Simulation summary

Au6In2Sn (No. 12), neutral antisite In on the Au sublattice (next to 5 Au, 4 In and 1 Sn), cell size N_atoms = 27 by DFT-LDA => density of states within about 0.4 eV of the Fermi level 0.338 states/eV per atom
Nb8RhCo2Sb4 (No. 121), neutral Sb vacancy, cell size N_atoms = 30 by DFT-LDA => density of states within about 0.4 eV of the Fermi level 0.887 states/eV per atom
AuCu3-type UPb3 (No. 221) by r2SCAN-L (remark: not the ground state) => density of states within about 0.4 eV of the Fermi level 0.888 states/eV per atom, spin polarisation near the Fermi level 29.92 %, largest spin moment on one atom 2.590 μB; vs measured: ordered moment = 1.7 μB (AuCu3 type, for U, neutron diffraction or Mössbauer)
Sr3Ag2In9 (C2/m) by optB88-vdW => density of states within about 0.4 eV of the Fermi level 0.315 states/eV per atom
TiAu2 (No. 139), Zn atom occupying an Au lattice site, 1/18 substitution by DFT (PBEsol) => density of states within about 0.4 eV of the Fermi level 0.737 states/eV per atom, spin polarisation near the Fermi level 22.63 %, net spin moment of the cell 3.407 μB, largest spin moment on one atom 0.327 μB
L12 TaCo3, Be atom occupying a Co lattice site, 16.7% Be substitution by r2SCAN meta-GGA => density of states within about 0.4 eV of the Fermi level 0.479 states/eV per atom
Sc2Pt3CuSi4 (No. 115) by DFT (PBEsol) => density of states within about 0.4 eV of the Fermi level 0.448 states/eV per atom
Ca2CuO3 (Immm), Al substituting for Cu, 1 in 5 by HSE06 hybrid DFT => density of states within about 0.4 eV of the Fermi level 0.113 states/eV per atom
Mn10FeNiCo8 (No. 139) by r2SCAN meta-GGA (remark: doubtful) => density of states within about 0.4 eV of the Fermi level 0.660 states/eV per atom, spin polarisation near the Fermi level 70.28 %, largest spin moment on one atom 3.317 μB, energy of mixing from Mn5FeCo4 and Mn5NiCo4 in the P4/mmm structure 3.879 meV/atom
cubic zirconium monocarbide, Zn atom occupying a Zr lattice site, 1/16 substitution by r2SCAN meta-GGA => density of states within about 0.4 eV of the Fermi level 0.237 states/eV per atom
TaIrRh (No. 194), neutral Rh vacancy, cell size N_atoms = 36 by DFT (PBEsol) => density of states within about 0.4 eV of the Fermi level 0.594 states/eV per atom
Na16Ba6N (No. 229), neutral interstitial H, cell size N_atoms = 46 by HSE06 hybrid DFT => density of states within about 0.4 eV of the Fermi level 0.621 states/eV per atom
CuPtSb (No. 64) by HSE06 hybrid DFT => density of states within about 0.4 eV of the Fermi level 0.301 states/eV per atom
FeCoPt3Ni4 (No. 8) by DFT-LDA => density of states within about 0.4 eV of the Fermi level 1.275 states/eV per atom, spin polarisation near the Fermi level -35.72 %, largest spin moment on one atom 2.763 μB
CoGaSn (No. 216), Pb atom occupying a Ga lattice site, 1/8 substitution by r2SCAN meta-GGA => density of states within about 0.4 eV of the Fermi level 0.690 states/eV per atom
YNiZn4 (No. 187) by DFT (PBEsol) => density of states within about 0.4 eV of the Fermi level 0.531 states/eV per atom
Pd7SnGe2 (Fmmm) by r2SCAN meta-GGA => density of states within about 0.4 eV of the Fermi level 0.322 states/eV per atom
FeSi-type PdAl, Zr atom occupying a Pd lattice site, 1/16 substitution by r2SCAN meta-GGA => density of states within about 0.4 eV of the Fermi level 0.256 states/eV per atom
Mo2V2S3Te5 (No. 156), neutral Mo vacancy (site 1 of 2), cell size N_atoms = 36 by r2SCAN+rVV10 => density of states within about 0.4 eV of the Fermi level 0.410 states/eV per atom, spin polarisation near the Fermi level 9.66 %, net spin moment of the cell 6.561 μB, largest spin moment on one atom 1.225 μB
Nb4W3C3N4 (No. 156), As atom occupying a N lattice site (site 4 of 4), 8.33% As substitution by HSEsol => density of states within about 0.4 eV of the Fermi level 0.149 states/eV per atom
HfTaMnAu9 (No. 139) by DFT (PBEsol) => density of states within about 0.4 eV of the Fermi level 0.949 states/eV per atom, spin polarisation near the Fermi level -15.96 %, largest spin moment on one atom 4.270 μB, energy of mixing from Hf2MnAu9 and Ta2MnAu9 in the P4/mmm structure -2.799 meV/atom
D019 Fe3Ge by MS0 => density of states within about 0.4 eV of the Fermi level 0.529 states/eV per atom, spin polarisation near the Fermi level -7.26 %, largest spin moment on one atom 2.262 μB; vs measured: ordered moment = 2 μB (hexagonal kagome, Mn3Sn type, for Fe)
PdAu6Cu (P4/mmm) by r2SCAN meta-GGA => density of states within about 0.4 eV of the Fermi level 0.296 states/eV per atom
cobalt distannide (No. 140), Cu atom occupying a Co lattice site, 1/8 substitution by r2SCAN+rVV10 => density of states within about 0.4 eV of the Fermi level 0.468 states/eV per atom